Calculated properties

According to DD-RSH-CAM, wurtzite-derived BeSiN2 ((001) biaxial strain, ε = +0.8%) has a calculated bandgap energy of 7.64 eV.
According to DD-RSH-CAM, Ba3Ta2O8 (R-3m) has a calculated bandgap energy of 7.68 eV.
According to MACE-MPA-0 (machine-learned potential), tetragonal AgPdLu2 (P4/mmm) (remark: without LO-TO splitting) has a top zone-centre optical mode of 93 cm^-1.
According to HISS, Ca3La2 (C2/m) has an electronic density of states near the Fermi level (within about 0.4 eV) of 0.995 states/eV per atom.
At the CHGNet 0.3.0 (machine-learned potential) level, cubic AlCo2Mn (Fm-3m) ((111) biaxial strain, ε = +2.4%) shows a volume of 11.9 Å³/atom.
According to HSEsol+SOC, rhombohedral SnLa2BaO6 (R3) (remark: without LO-TO splitting) has a top zone-centre optical mode of 590 cm^-1.
According to TM, rhombohedral Bi3Cd2Mg2K (R-3m) has a volume of 31.3 Å³/atom.
According to DFT (PBEsol), TaV5C3 (R3) has a volume of 11.1 Å³/atom.
According to DFT (PBEsol), MgCdSi2P4 (I-4) has a longitudinal wave speed c_L in a polycrystal of 6.359 km/s, a transverse wave speed c_T in a polycrystalline solid of 3.386 km/s and an elastic Debye temperature θ_D of 409.5 K.
At the PET-OMat-S (machine-learned potential) level, Fe2Ga3 (P-3m1) shows an elastic stiffness c44 of 39.99 GPa, a Poisson's ratio ν_H in the Hill approximation of 0.312, a longitudinal wave speed c_L in a polycrystal of 4.729 km/s, a transverse wave speed c_T in a polycrystalline solid of 2.472 km/s and an elastic Debye temperature θ_D of 334.9 K.
At the HSE12s level, half-Heusler PtMgSb (F-43m) (remark: without LO-TO splitting) shows a top zone-centre optical mode of 242 cm^-1.
At the r2SCAN meta-GGA level, orthorhombic In2IrLa (Cmcm) shows a heat of formation of -0.70 eV per atom.
According to SevenNet-0 (machine-learned potential), Hf2Zr2C (P4/mmm) (remark: without LO-TO splitting) has a top zone-centre optical mode of 465 cm^-1.
According to HSE06 hybrid DFT, orthorhombic V5Sc (Cmmm) has a heat of formation of 0.19 eV per atom.
At the HSE06 hybrid DFT level, chalcopyrite AlAgS2 (I-42d) (at 0.5 gigapascals) shows a calculated bandgap energy of 2.87 eV. In the lab, AlAgS2 (chalcopyrite, I-42d) at ambient pressure shows a band gap of 3.13 eV.
At the DFT (PBEsol) level, monoclinic NbAs2 (C2/m) ((100) biaxial strain, ε = +1.5%) shows a volume of 18.1 Å³/atom. Experiment gives unstrained NbAs2 (C2/m) a volume of 18.01 Å³/atom (295 K, diffraction).
According to HSEsol, Y3ZnAl3Si2 (P-62m) has a calculated bandgap energy of 0.00 eV.
At the HSE06 hybrid DFT level, triclinic ordered Mg0.5Cd0.5SnPAs (P1) (uniaxial strain ∥ [100]: -1.5%) shows a calculated minimum direct energy gap of 1.252 eV, an elastic strain energy of 0.938 meV/atom and a uniaxial normal stress (compression negative) of -0.740 GPa.
At the rMS-RPBEl level, cubic AuHf3 (Pm-3n) shows an electronic density of states near the Fermi level (within about 0.2 eV) of 0.909 states/eV per atom.
At the DFT (PBEsol) level, rhombohedral MgLiTeI (R3m) shows an elastic stiffness c33 of 33.16 GPa, an elastic stiffness c44 of 5.96 GPa, a Poisson's ratio ν_H in the Hill approximation of 0.353, a longitudinal wave speed c_L in a polycrystal of 3.062 km/s, a transverse wave speed c_T in a polycrystalline solid of 1.458 km/s and an elastic Debye temperature θ_D of 152.6 K.
According to RPA@PBEsol, HfNi3 (Pm-3m) (remark: doubtful: it includes the strain energy of another functional's geometry) has a heat of formation of -0.46 eV per atom. Measurements on HfNi3 (P63/mmc) find a formation enthalpy of -200 kJ/mol.
At the GFN1-xTB (tight binding) level, hexagonal MoTiS2Se2 (P-6m2) (remark: doubtful: it relaxed to a cell whose proportions differ from the given one's by over 8%) shows an electronic density of states near the Fermi level (within about 0.2 eV) of 0.721 states/eV per atom.
According to DFT (PBEsol), monoclinic ordered Sc2Se1.75S1.25 (C2) has a volume of 22.0 Å³/atom.
According to r2SCAN meta-GGA, tetragonal MnBaPF (P4/nmm) has a lowest optical-branch frequency at the BZ center (negative for an imaginary mode) of 72.36 cm^-1.
At the PET-OMAD-S+D3(BJ) (machine-learned potential) level, alpha-BeO ((10-10) biaxial strain, ε = +1%) shows a volume of 6.9 Å³/atom. Measurements on unstrained BeO (P63mc) find a volume of 6.90 Å³/atom (diffraction).
According to SOGGA, rhombohedral In2Se (R-3m) (cell parameters taken from In2S) has an electronic density of states near the Fermi level (within about 0.2 eV) of 0.358 states/eV per atom.
At the DFT (PBEsol) level, hexagonal AuTa4C2As (P-6m2) shows a lowest optical-branch frequency at the BZ center (negative for an imaginary mode) of 66.55 cm^-1, a basal-plane resistivity due to electron-phonon scattering at 300 K of 25.13 uOhm cm, a phonon-limited electrical resistivity ρ_c at 300 K of 57.33 uOhm cm, an electron-phonon mass enhancement parameter λ of 0.312 and an electronic mean free path at T = 300 K of 7.467 nm.
According to DFT-LDA, Pb3Zr2HfO9 (P3m1) has a CBM effective mass of 0.36 m0.
According to DFT (PBEsol), orthorhombic HfSi (Cmcm) has a heat of formation of -0.90 eV per atom. Experimentally, HfSi (Pnma) has a formation enthalpy of -0.737 eV/atom (298 K).
At the AM05 level, rhombohedral ordered InP0.75Sb0.25 (R3m) (remark: doubtful: it includes the strain energy of another functional's geometry) shows a heat of formation of -0.14 eV per atom.
According to HSE06 hybrid DFT, cubic NbAlSr2O6 (Fm-3m) ((001) biaxial strain, ε = +2%) has a volume of 12.0 Å³/atom.
According to PET-OMAD-S (machine-learned potential), HfTiWSi6 (P2) has a heat of formation of -0.55 eV per atom.